r2SCAN meta-GGA run on TlHf3S6 in P-62m, (0001) surface finished: workfunction = 5.1 eV
r2SCAN meta-GGA run on Na2ZrF6 in P-1, #2 finished: mass per unit volume = 3.48 g cm⁻³, E_compound − E_competing phases = 9 meV per atom, cohesive energy Ec = 5.09 eV/atom
r2SCAN meta-GGA run on NbPtSi in Pnma, #62 finished: mass per unit volume = 11.52 g cm⁻³, E_compound − E_competing phases = -108 meV per atom, cohesive energy Ec = 6.46 eV/atom, N(EF) = 0.49 per eV per atom
r2SCAN+rVV10 run on VS in Pmmn, #59 finished: mean atomic volume = 16 A^3/atom [expt.: VS (P63/mmc): volume 14.21 Å³/atom (diffraction)]
r2SCAN meta-GGA run on B2 ScCu in Pm-3m, (110) surface finished: surface formation energy = 1.4 J m⁻²
r2SCAN meta-GGA run on CsPH2 in Imm2, #44 finished: mass per unit volume = 2.56 g cm⁻³, cohesive energy Ec = 2.56 eV/atom
VASP (PBEsol with hybrid band edges) run on GeO2 with 45% SnO2, doped with 10^15.8 cm⁻³ Ga, grown at 1000 °C with anion share 0.9 and 10^0 bar of hydrogen, annealed at 1000 °C (remark: hydrogen from H2 or its compound with the anion, whichever gives it the lower chemical potential) finished: EF (T = 300 K) = 0.775 eV, log₁₀ of the concentration of compensating charges in cm⁻³ = 15.5, log10 of the solid solubility limit in atoms/cm³ = 18.26, thermodynamic supersaturation = -1.21 eV
r2SCAN meta-GGA run on IrPtGe in Pnma, (212) surface finished: workfunction = 5.1 eV
Our DFT code (r2SCAN, Freysoldt) run on polar HfO2 with an O3c vacancy next to Zr and Sc (Δμ(O) = −2 eV) (remark: Fermi level 2 eV below the conduction edge) finished: energy of formation = 3.20 eV
r2SCAN meta-GGA run on Al2B3 in R-3m finished: mean atomic volume = 9 A^3/atom
r2SCAN meta-GGA run on IrGaSn in R-3m, #166 finished: calculated energy gap = 0.0 eV
r2SCAN+rVV10 run on In2ThBr6 in C2/c, #15 finished: net magnetization = 0.0 μB/atom